Computed values

With r²SCAN+rVV10, we obtain for RbTiO(NO3)3 (space group P21, No. 4) a volume per atom of 14 Å^3/atom.
With r²SCAN, we obtain for LiTi2N3 (space group C2/m) a magnetic moment per atom of 0.0 Bohr magnetons per atom.
With r²SCAN+rVV10, we obtain for Cs5As6I (space group P-6m2, No. 187) a crystal density of 4.36 g cm⁻³, a decomposition energy ΔEd (compound minus competing phases) of 135 meV/atom and an E_coh per atom of 2.63 eV per atom.
With r²SCAN+U, we obtain for Ti2Sb2O7 (space group P21, No. 4) a crystal density of 5.22 g cm⁻³ and a decomposition energy ΔEd (compound minus competing phases) of 75 meV/atom.
Calculations on Cu4Co3AlO8 (space group P2/m, No. 10) with r²SCAN+U yield a magnetic moment per atom of 0.0 Bohr magnetons per atom.
Calculations on Co3Be3SiB2 (space group P-62m) with PBEsol yield a magnetic moment per atom of 0.0 Bohr magnetons per atom.
Calculations on CaAlTiN3 (space group Cc, No. 9) with HSE06 yield an enthalpy of formation of -1.5 eV per atom.
Calculations on thallium indium disulfide-III (space group P63/mmc, No. 194) (temperature: 300) with Boltzmann equation in r²SCAN yield an average lattice thermal conductivity at 300 K from the Boltzmann transport equation with r2SCAN of 1.25 W m⁻¹ K⁻¹, a minimum principal component of κph(300 K) from the BTE at the r²SCAN level of 0.93 W m⁻¹ K⁻¹, a ratio of largest to smallest principal lattice thermal conductivity at 300 K from the phonon Boltzmann equation at the r²SCAN level of 1.53, a ⟨Γ/ω⟩ (phonon BTE, r2SCAN, 300 K) of 6.82 % and a relative coherence contribution to the lattice thermal conductivity at 300 K (BTE, r2SCAN) of 12.43 %.
With r²SCAN, we obtain for AlZr3N2 (space group P63/mmc, No. 194) a shear modulus G of 123 GPa and an E of 300 GPa.
Calculations on Cu2SiTe3 (space group Cmc21, No. 36) (temperature: 900, bands: hse06, carriers: holes, doping: 19) with strained cells' levels (r²SCAN, without spin-orbit coupling) yield a hole deformation potential of 2.1 eV.
With G0W0 from HSE06 with spin-orbit coupling, we obtain for cesium strontium iodide (space group Cmcm, No. 63) (start: HSE06) a calculated VBM–CBM gap of 6.1 eV.
With r²SCAN, we obtain for CaOs2O6 (space group P42/mnm) a crystal density of 8.09 g cm⁻³, a decomposition energy ΔEd (compound minus competing phases) of 23 meV/atom and an E_coh per atom of 5.57 eV per atom.
With r²SCAN+rVV10, we obtain for ScBeAsS (space group P3m1, No. 156) a calculated smallest valence-to-conduction band separation at the same k-point of 1.54 eV.
Calculations on InSnGeAs (space group Pmn21, No. 31) with r²SCAN+rVV10 yield a shear modulus G of 32 GPa and an E of 81 GPa.
With r²SCAN+rVV10, we obtain for NH4In4IBr4 (space group P-4, No. 81) a decomposition energy ΔEd (compound minus competing phases) of 34 meV/atom.
Calculations on TlAgBi2SnS5 (space group R3m, No. 160) with r²SCAN yield a volume per atom of 25 Å^3/atom.
With DD-RSH-CAM with spin-orbit coupling, we obtain for anorpiment (arsenic trisulfide) (space group P-1, No. 2) a calculated VBM–CBM gap of 3.1 eV. Experimentally, As2S3 (phase not stated) has a band gap of 2.5 eV (single crystal, indirect, optical absorption).
With r²SCAN, we obtain for the (40-41) surface of HfTa3N4 (space group P-6m2) a surface energy of 2.7 J m⁻².
With phonons alone in r²SCAN, at 300 K, we obtain for Li2Pd2Be7B (space group R3m) (spin-orbit: if heavy) a phonon-limited electrical resistivity at 300 K of 16.08 micro-ohm cm and an electron MFP at 300 K (r²SCAN, incl. SOC correction if any) of 14.2 nm.
With r²SCAN+rVV10, we obtain for Ca3SnTe4 (space group Pm-3m, No. 221) an enthalpy of formation of -1.5 eV per atom.
Calculations on HgPd2Se3 (space group P-3m1, No. 164) with r²SCAN yield a volume per atom of 21 Å^3/atom.
Calculations on C4H11NBr2 (space group Pnma, No. 62) with r²SCAN+rVV10 yield a crystal density of 2.05 g cm⁻³, a decomposition energy ΔEd (compound minus competing phases) of 135 meV/atom and an E_coh per atom of 3.77 eV per atom.
With r²SCAN, we obtain for the AgGaSi2P4 (121) surface (space group I-4, No. 82) a surface energy of 0.9 J m⁻².
Calculations on Sr4SnTe5 (space group C2/m, No. 12) with r²SCAN+rVV10 yield a magnetic moment per atom of 0.0 Bohr magnetons per atom.
With r²SCAN, we obtain for ordered CuGa0.5Al0.5O2 (space group R-3m, No. 166) a shear modulus G of 76 GPa and an E of 200 GPa.
With r²SCAN, we obtain for Sc4SbSeBr4 (space group P3m1, No. 156) a lowest plasma energy Ep over electric-field directions of 0.02 eV, an intermediate principal plasma energy normalized to the largest of 1, an integrated solar absorptance A_sol of an optically flat surface of 66 %, a visible light transmittance of a film 200 nm thick of 4 %, a −ε′/ε″ (555 nm) of 0.00 and a power reflection coefficient at 555 nm of 14 %.
Calculations on Mn2GeO4 (space group Fd-3m) with r²SCAN+U yield a shear modulus G of 70 GPa and an E of 185 GPa.
Calculations on Ta3W2B5 (space group Cmcm, No. 63) with a learned potential, harmonic, on a structure that the potential relaxed and DFT didn't yield a lowest Γ-point optical phonon frequency from a machine-learned potential (negative if imaginary) of 131 cm⁻¹, a MLIP highest zone-center phonon frequency without the non-analytical correction of 658 cm⁻¹, a minimum phonon frequency over cell-doubling q-points with a machine-learned interatomic potential (negative values denote imaginary frequencies) of 77 cm⁻¹, a largest imaginary phonon frequency from a machine-learning potential (given as negative, 0 if none) of 0 cm⁻¹, a highest phonon wavenumber calculated with a machine-learning force field of 689 cm⁻¹ and a ⟨ωph⟩ (ML potential) of 370 cm⁻¹.
With r²SCAN+U+rVV10, we obtain for brownmillerite-type Ca2Co2O5 (space group Pnma, No. 62) a volume per atom of 12 Å^3/atom. As measured, Ca2Co2O5 (Pbcm) has a volume of 11.94 Å³/atom (100 K, diffraction).
Calculations on MgCu2 (space group Fd-3m, No. 227) with r²SCAN yield a crystal density of 5.97 g cm⁻³, a decomposition energy ΔEd (compound minus competing phases) of -56 meV/atom, an E_coh per atom of 3.29 eV per atom and a Fermi-level density of states of 0.39 per eV per atom. In the lab, it shows a density of 5.76 g/cm³ (single crystal, 298 K).
Calculations on CaGeTe2 (space group Pmn21, No. 31) with r²SCAN+rVV10 yield an enthalpy of formation of -0.9 eV per atom.
Calculations on Sn2GeRuS4 (space group Cmc21, No. 36) (temperature: 300) with HSE06 yield a BTE-calculated κ_latt in the direction of easiest heat flow at 300 K (DFT-HSE06) of 4.65 W m⁻¹ K⁻¹, a HSE06-BTE average κ_lat at 300 K with no isotope scattering of 4.34 W m⁻¹ K⁻¹, a HSE06-BTE ratio of four-phonon to total scattering for heat-conducting modes at T = 300 K of 11.0 %, a mean free path above which phonons carry half of the heat at 300 K (Boltzmann transport, HSE06) of 53.7 nm, a lattice contribution to the a-axis thermal conductivity at 300 K (HSE06 + BTE) of 4.65 W m⁻¹ K⁻¹ and a lattice thermal conductivity along the b axis at 300 K from the Boltzmann transport equation with HSE06 of 4.39 W m⁻¹ K⁻¹.